Zn8I2O15 in P-31m by r2SCAN meta-GGA => crystal density 6.35 g cm⁻³, energy relative to competing phases 115 meV/atom, cohesive energy of the solid 3.32 eV/atom
Pt2TiO6 in P4_2/mnm by r2SCAN meta-GGA => bulk modulus K 257 GPa
ordered Ga0.25Al0.75Sb in I-42m by r2SCAN meta-GGA => calculated lowest direct bandgap 1.33 eV
Ca3CoHfO6 in C2/c by r²SCAN+U+rVV10 => formation energy from the elements -3.01 eV/atom
Lu4Pd3 in I4/mmm by r²SCAN+rVV10 => elastic bulk modulus 93 GPa, shear modulus of elasticity 38 GPa, tensile modulus 100 GPa
ErNi2Al in P63/mmc by r2SCAN meta-GGA => shear modulus of elasticity 49 GPa, tensile modulus 128 GPa
Ce3HfO8 in C2/c by HSE06 hybrid DFT => calculated lowest direct bandgap 3.44 eV
Ba2Al9 in R-3c by r2SCAN meta-GGA => formation energy from the elements -0.17 eV/atom
NaBa2La(CN2)4 in P422 by PBEsol ΔSCF, scaled to measurement => predicted lowest Ce³⁺ 4f → 5d excitation energy 2.41 eV
(32-1)-oriented Ba3Ge2S2 surface in P2/c by r2SCAN meta-GGA => E_surf 0.45 J m-2
K3Mg2SbO6 in C2/m by r²SCAN+rVV10 => magnetic moment 0.00 Bohr magnetons per atom
ScVO4 in Cmcm by HSE06 hybrid DFT => calculated lowest direct bandgap 4.64 eV; vs experimental value: ScVO4 (I41/amd): optical gap 3.49 eV (77 K, lowest band of the luminescence excitation spectrum)
Zn2Ni(BF4)2F6 in R-3 by r²SCAN+rVV10 => magnetic moment 0.00 Bohr magnetons per atom
ordered HfTe0.5Se1.5 in P-3m1 by the study of doping limits (r²SCAN+rVV10, against HSE06's band edges) => p-type doping limit above the VBM -0.07 eV, E_C − E_F at the n-type doping limit -1.26 eV
Ba3Lu3IrO9 in R3 by r2SCAN meta-GGA => volume 15.3 A^3/atom
Fe6Co6Si5Te3 in P-6 by r2SCAN meta-GGA => volume 14.6 A^3/atom